Simulation summary

PtPdNi₂Ge₄ (No. 6) / PBE / density of electronic states g(E) within roughly 0.2 eV on either side of the Fermi level: 0.310 states/eV per atom
Cu2Sb (P4/nmm), -1% uniaxial strain along [110] / PBEsol / density of electronic states g(E) within roughly 0.2 eV on either side of the Fermi level: 0.286 states/eV per atom / strain energy Es: 0.437 meV atom⁻¹ / stress along the uniaxial loading direction (positive for tension): -0.917 GPa
2H-Ag, -3.6% (0001) biaxial strain, out-of-plane dimension fixed / PBE+D3(BJ) / density of electronic states g(E) within roughly 0.2 eV on either side of the Fermi level: 0.280 states/eV per atom / Fermi-surface average of vF: 13.40 10⁵ m/s / avg. in-plane stress (+ = tension): -12.19 GPa
MnCoNi (P3m1), -1.5% biaxial strain in the (0001) plane / PBEsol / density of electronic states g(E) within roughly 0.2 eV on either side of the Fermi level: 1.636 states/eV per atom / Fermi-surface average of vF: 2.562 10⁵ m/s / spin polarization around the Fermi energy: 1.84 % / maximum spin magnetic moment on a single atom: 0.354 μ_B / strain energy Es: 8.477 meV atom⁻¹ / avg. in-plane stress (+ = tension): -9.049 GPa
Co₃Ni₄Cu₃ (No. 156), +1% (0001) biaxial strain / PBEsol / density of electronic states g(E) within roughly 0.2 eV on either side of the Fermi level: 0.940 states/eV per atom / spin polarization around the Fermi energy: -56.22 % / maximum spin magnetic moment on a single atom: 1.771 μ_B / strain energy Es: 2.801 meV atom⁻¹ / avg. in-plane stress (+ = tension): 4.151 GPa
MoCrSe₆ (No. 6), under 3 GPa / LDA / density of electronic states g(E) within roughly 0.2 eV on either side of the Fermi level: 0.358 states/eV per atom
fcc Ni / LDA / density of electronic states g(E) within roughly 0.2 eV on either side of the Fermi level: 1.618 states/eV per atom / Fermi-surface average of vF: 2.917 10⁵ m/s / spin polarization around the Fermi energy: -78.26 % / maximum spin magnetic moment on a single atom: 0.619 μ_B / VRH shear modulus G: 115.0 GPa / aggregate Young's modulus Y (VRH): 300.5 GPa [measured: ordered moment 0.62 μB (for Ni, neutron scattering), shear modulus 76 GPa (typical value), Young's modulus 200 GPa (annealed)]
FeWS3Se (P3m1) / rev-vdW-DF2 / density of electronic states g(E) within roughly 0.2 eV on either side of the Fermi level: 0.518 states/eV per atom / spin polarization around the Fermi energy: -45.44 % / maximum spin magnetic moment on a single atom: 1.531 μ_B